crystal & space group & system & theory & remark & result & experiment \\
\hline
RuCo2NiSi8 & Cmmm & -2% (001) biaxial strain & PET-OMat-S (machine-learned potential) & - & mean atomic volume 13.4 Å3/atom & - \\
Pt3IrAl4 & R3 & under uniaxial strain of +2% in the [0001] direction & DFT (PBEsol) & - & mean atomic volume 14.4 Å3/atom & - \\
Sn2ZnSe3 & I4/mmm & - & DFT (PBE) & - & mean atomic volume 25.9 Å3/atom & - \\
ZrTi3O8 & P-4m2 & -2.4% biaxial strain in the (110) plane & rev-vdW-DF2 & - & CBM effective mass 0.62 mₑ & - \\
Cd2Mg3Se2Te3 & Cm & - & DFT (r2SCAN) & - & mean atomic volume 31.4 Å3/atom & - \\
PtPdSe2S2 & P2_1/c & - & DFT (LDA) & - & hole eff. mass (directional harmonic avg.) 0.644 mₑ & - \\
NbTi3O8 & Pmm2 & - & DFT (r2SCAN) & doubtful & density of states within about 0.4 eV of the Fermi energy 0.316 states/eV per atom & - \\
NiO & P4/nmm & - & rev-vdW-DF2 & - & mean atomic volume 10.4 Å3/atom & NiO (Fm-3m): volume = 9.11 Å³/atom (diffraction) \\
WTi2VO8 & Pmmm & - & DFT (PBE) & - & density of states within about 0.4 eV of the Fermi energy 0.490 states/eV per atom; spin polarisation near the Fermi level 54.28 %; max. atomic spin moment m_s 1.276 μ_B & - \\
K2SnSe3 & P-1 & - & DFT (PBE) & - & hole eff. mass (directional harmonic avg.) 0.820 mₑ & - \\
HfPtSi & Pnma & +2% (001) biaxial strain & PET-OMAD-S (machine-learned potential) & - & mean atomic volume 16.2 Å3/atom & unstrained HfPtSi (Pnma): volume = 15.91 Å³/atom (diffraction) \\
ordered Sn0.5Ge0.25Si0.25 & Pmm2 & under uniaxial strain of +0.5% in the [001] direction & MACE-MPA-0 (machine-learned potential) & - & mean atomic volume 28.0 Å3/atom & - \\
Pb2TiSnO6 & P4mm & under uniaxial strain of -1.2% in the [001] direction & MACE-MPA-0 (machine-learned potential) & - & mean atomic volume 13.7 Å3/atom & - \\
ordered Cd0.25Hg0.75Cl2 & P-42m & - & PBE+D3(BJ) & - & hole eff. mass (directional harmonic avg.) 0.866 mₑ & - \\
Li3AsO4 & Pmn2_1 & uniaxial strain ∥ [001]: +2.4%, transverse dimensions constant & HSE06@PBE & - & computed E_g 6.07 eV & - \\
Al2SeS & P-6m2 & - & DFT (LDA) & - & CBM effective mass 0.49 mₑ & - \\